DFT results

## orthorhombic indium(II) sulfide (InS) (space group Pnnm)
GGA-PBEsol results
conduction-band effective mass: 0.24 m0
experiment: electron mass 0.4 m_e (orthorhombic)

## trigonal SnNiSb₂ (space group P3m1)
GGA-PBEsol results
reflectance R at λ = 589 nm: 54.09 %
refractive index at 589 nm: 2.583
optical extinction coefficient at a wavelength of 589 nm: 3.110
refractive index at 193 nm: 0.883
optical extinction coefficient at a wavelength of 193 nm: 1.919

## hexagonal AlScTe₂ (space group P6̄m2), periodic 2/2 multilayer
PET-OMat-S (machine-learned potential) results
ΔE_f: -0.7 eV atom⁻¹

## monoclinic Cu₂C₂N₂SeS (space group Pc), periodic 2/2 multilayer
r²SCAN results
hole conductivity effective mass (directional harmonic mean): 0.625 m0

## tetragonal SnPt₂Co₂U (space group P4̄m2), periodic 2/2 multilayer
PBEsol+SOC results
remark: doubtful
net magnetization: 0.1 μB/atom

## ZnPbSe₂, two-dimensional structure, double layer, 180° relative rotation, Se facing a hollow of the other layer
LDA results
remark: doubtful
workfunction: 2.9 eV

## NbCrB3 (space group C2/m), 2 + 2 superlattice
GGA-PBEsol results
near-Fermi-level density of states (DOS, window half-width ≈ 0.4 eV): 0.475 states/eV per atom
DOS spin polarization near E_F: 2.76 %
maximum site-projected spin moment: 1.082 Bohr magnetons

## Ta3Ga (space group Cmcm)
GGA-PBEsol results
ΔE_f: -0.2 eV atom⁻¹

## LiYCu2P2 (space group P-3m1)
r²SCAN results
average volume per atom: 15 Å³/atom

## cubic HoOH (space group F4̄3m)
MACE-MPA-0 (machine-learned potential) results
bulk modulus K: 139 GPa

## SnAsSe₃, two-dimensional structure, 180°-twisted bilayer, Se-on-Se stacking
rev-vdW-DF2 results
near-Fermi-level density of states (DOS, window half-width ≈ 0.2 eV): 0.531 states/eV per atom
binding energy per unit area between the two layers: 0.233 J/m2

## monoclinic PbSi₅ (space group P2₁/m)
PET-OMat-S (machine-learned potential) results
Voigt–Reuss–Hill shear modulus: 41.62 GPa
VRH Young's modulus: 103.8 GPa
ω_max(Γ) of the simulation cell: 491.0 1/cm
Poisson's ratio (Voigt–Reuss–Hill average): 0.247
v_L (polycrystal): 5.469 km s⁻¹
speed of sound (shear waves, polycrystal): 3.171 km s⁻¹

## orthorhombic GaNiSc (space group Imma)
GGA-PBEsol results
ΔE_f: -0.6 eV atom⁻¹

## orthorhombic IrAgBa₂S₄ (space group Amm2), periodic 2/2 multilayer
PET-MAD-S 1.6 (machine-learned potential) results
Voigt–Reuss–Hill shear modulus: 17.35 GPa
VRH Young's modulus: 45.88 GPa
Poisson's ratio (Voigt–Reuss–Hill average): 0.322
v_L (polycrystal): 3.418 km s⁻¹
speed of sound (shear waves, polycrystal): 1.751 km s⁻¹
Debye temperature derived from elastic moduli: 197.7 K

## triclinic Y₈ON (space group P1̄), periodic 2/2 multilayer
r²SCAN results
ΔE_f: -0.9 eV atom⁻¹

## orthorhombic Ir₂CaSrO₆ (space group Amm2), periodic 1/1 multilayer
LDA results
remark: doubtful: it includes the strain energy of another functional's geometry
ΔE_f: -2.1 eV atom⁻¹

## hexagonal CoMnGe (space group P6₃/mmc)
HSE06 results
calculated band gap: 0.0 eV

## tetragonal ZnBaSbF (space group P4/nmm)
PET-MAD-S 1.6 (machine-learned potential) results
average volume per atom: 24 Å³/atom
experiment: volume 24.08 Å³/atom (293 K, diffraction)

## M-type LuTaO4 (space group C2/c)
HSE06 results
average volume per atom: 12 Å³/atom
experiment: LuTaO4 (P2/c): volume 11.92 Å³/atom (diffraction)

## trigonal ordered Mo₀.₅W₀.₅Al₅ (space group P321), periodic 2/2 multilayer
mBEEF results
near-Fermi-level density of states (DOS, window half-width ≈ 0.4 eV): 0.180 states/eV per atom

## trigonal GaAlAg₂S₄ (space group P3m1), periodic 3/3 multilayer
PET-OMat-S (machine-learned potential) results
average volume per atom: 19 Å³/atom

## rhombohedral Hf₃Te₂Se (space group R32)
WC results
remark: doubtful: it includes the strain energy of another functional's geometry
ΔE_f: -0.9 eV atom⁻¹

## NaCuMnTeSe (space group P3m1), 3 + 3 superlattice
HSE06 results
calculated band gap: 0.8 eV

## Zr2MnZn (space group P4/mmm)
LAK results
reflectance R at λ = 589 nm: 50.13 %
refractive index at 589 nm: 4.162
optical extinction coefficient at a wavelength of 589 nm: 2.596
refractive index at 193 nm: 1.233
optical extinction coefficient at a wavelength of 193 nm: 2.311

## monoclinic Bi₂Pt₄CaBaSb₂ (space group P2₁/m), periodic 2/2 multilayer
GGA-PBEsol results
ΔE_f: -0.7 eV atom⁻¹

## Zn2SnGeAs4 (space group Pc), 2 + 2 superlattice
PET-OMAD-S (machine-learned potential) results
Poisson's ratio (Voigt–Reuss–Hill average): 0.273
v_L (polycrystal): 4.376 km s⁻¹
speed of sound (shear waves, polycrystal): 2.445 km s⁻¹
Debye temperature derived from elastic moduli: 281.8 K

## rhombohedral AlZn₂La₄ (space group R3̄m)
HISS results
average volume per atom: 30 Å³/atom

## CuNiO2 (space group Pmmm), 1 + 1 superlattice
HSE06 results
near-Fermi-level density of states (DOS, window half-width ≈ 0.4 eV): 0.259 states/eV per atom

## cubic In₂Pt (space group Fm3̄m)
HSE06 results
average volume per atom: 22 Å³/atom
experiment: volume 21.37 Å³/atom (diffraction)

## CsRbCaMgSb2 (space group Pmm2), 1 + 1 superlattice
TASK results
remark: doubtful
hole conductivity effective mass (directional harmonic mean): 1.001 m0

## MnCu4ZnIn2 (space group P4/mmm)
MACE-MPA-0 (machine-learned potential) results
remark: doubtful: it relaxed to a cell whose proportions differ from the given one's by over 8%
ΔE_f: 0.0 eV atom⁻¹

## tetragonal silver indium disulfide
SCAN results
calculated band gap: 0.8 eV
experiment: band gap 1.87 eV (chalcopyrite, direct)